Pt4Cd (R-3m) by OFR2 → theoretical band gap 0.00 eV
Li2MgGeSe2S2 (C2) by GAM → mean electronic relative permittivity 4.525, long-wavelength refractive index (mean over directions) 2.127
WRuIr2 (I-4m2) by HSE06 → density of states within about 0.2 eV of the Fermi level 0.497 states/eV per atom, mean Fermi velocity 5.631 10⁵ m/s
GeAsSe (Pnna), +0.75% uniaxial strain along [010] by r2SCAN+D3(BJ) → volume 25.8 Å³ per atom [measured: unstrained GeAsSe (Pnna): volume = 24.94 Å³/atom (diffraction)]
GaBPSb (I212121) by PBEsol → volume 18.6 Å³ per atom
LaBi2O4Br (P4/mmm), +1.6% uniaxial strain along [100] by r²SCAN → lattice constant c 9.371 Å, density 7.791 g/cm³, mean distance to the nearest neighbour 2.443 Å, shortest distance from Bi to its first shell of neighbours 2.245 Å, longest distance from Bi to its first shell of neighbours 2.269 Å, mean transverse strain -0.513 %
V2Cu3Ir3 (P-6m2) by PET-MAD-S 1.6 (machine-learned potential) → elastic constant C44 83.40 GPa, Poisson's ratio (Hill average) 0.293, longitudinal speed of sound in a polycrystal 5.200 km/s, transverse speed of sound in a polycrystal 2.814 km/s, elastic Debye temperature 397.0 K
La2Rh4NiPdB2 (I4/mmm) by MACE-MPA-0 (machine-learned potential) → transverse speed of sound in a polycrystal 2.153 km/s, elastic Debye temperature 289.1 K
SrPtO3 (Cmcm) by PBEsol (remark: doubtful) → hole mass (harmonic mean over directions) 1.753 m_e
FrCsAgGaCl6 (F-43m) by N12-SX → theoretical smallest direct gap 2.187 eV
SnMo2S5Se (Cm) by r2SCAN+rVV10 (remark: without LO-TO splitting) → highest zone-center phonon frequency 453 cm⁻¹
YScIn2N4 (P4mm), -1% biaxial strain in the (001) plane by HISS → volume 12.4 Å³ per atom
Sc2Pt2BiSb (P-4m2) by SCAN (remark: doubtful: it includes the strain energy of another functional's geometry) → energy of mixing from ScPtSb and ScPtBi in the F-43m structure 0.814 meV/atom
AuNiO2 (P63/mmc), on the lattice of AuRhO2 by PBEsol (remark: without LO-TO splitting) → highest zone-center phonon frequency 516 cm⁻¹
HgBiOTe (C2) by r²SCAN (remark: doubtful: the gap is so narrow that the bands may be inverted) → hole mass (harmonic mean over directions) 0.583 m_e
CsPbInCl6 (P312) by PBEsol (remark: doubtful: two programs disagree under PBEsol) → hole mass (harmonic mean over directions) 7.928 m_e